When Sc2Cl3Br3 in No. 6 is calculated with PET-MAD-S 1.6 (machine-learned potential), the K_0 is 12 GPa.

When VW4N5 in No. 87 (pressurized to 4.5 GPa) is calculated with MACE-MPA-0 (machine-learned potential), the atomic volume is 9.9 Å³/atom.

We ran HSE06@PBE on lutetium tantalate in No. 115 and found that its calculated VBM–CBM gap is 4.52 eV.

When stannic oxide in No. 122 is calculated with PBEsol, the static dielectric constant is 5.9. In experiments on SnO2 (P42/mnm), the static permittivity is 9 (ceramic).

When SnZn2GeO6 in No. 146 (+2.4% equibiaxial strain in (0001), other strain components zero) is calculated with LDA, the direction-averaged in-plane stress σ_ip (positive for tension) is 11.07 GPa.

When Pt4SiGe in P-6m2 is calculated with rVV10, the density of electronic states g(E) within roughly 0.2 eV on either side of the Fermi level is 0.448 states/eV per atom.

When greenockite (cadmium sulphide) is calculated with PBE+D3(BJ) (remark: without LO-TO splitting), the ω_max(Γ) is 296 1/cm. Experiment gives CdS (F-43m) a highest zone-centre phonon of 246 cm⁻¹ (film, 4.1 nm, 100 K, in situ resonant Raman).

We ran optB88-vdW on BaB2ZrO6 in No. 148 (-1% isotropic strain within the (0001) plane) and found that its calculated lowest direct band-gap energy E_dir is 4.623 eV.

When Nb3Ta2HfC6 in No. 8 (+3% isotropic strain within the (100) plane) is calculated with r2SCAN, the density of electronic states g(E) within roughly 0.4 eV on either side of the Fermi level is 0.312 states/eV per atom.

We ran PBEsol on CsKHCl in P4mm (+2.4% uniaxial strain along [001]) (remark: without LO-TO splitting) and found that its ω_max(Γ) is 554 1/cm.

We ran PBE on VCu4In in P63mc and found that its E_form is 0.10 eV per atom.

We ran PBEsol on Zr3SiO8 in No. 47 and found that its average electron effective mass is 0.90 m_e.

We ran r2SCAN on pseudobrookite magnesium dititanate (-1% isotropic strain within the (100) plane) and found that its atomic volume is 11.2 Å³/atom. As measured, unstrained MgTi2O5 (Cmcm) has a volume of 11.37 Å³/atom (diffraction).

When t-hafnia (-3% isotropic strain within the (110) plane) is calculated with PBE, the softest optical mode frequency at q = 0 (negative if unstable) is 99.19 1/cm and the mean clamped-ion dielectric constant is 5.093. When unstrained HfO2 (phase not stated) is measured, the electronic permittivity is 4 (refractive index squared).

We ran LDA on In2AuSn in P-3m1 (remark: doubtful: it includes the strain energy of another functional's geometry) and found that its E_form is -0.01 eV per atom.

When Ni3Co3Fe2 in No. 115 (+1% isotropic strain within the (001) plane) is calculated with PBEsol, the calculated VBM–CBM gap is 0.00 eV.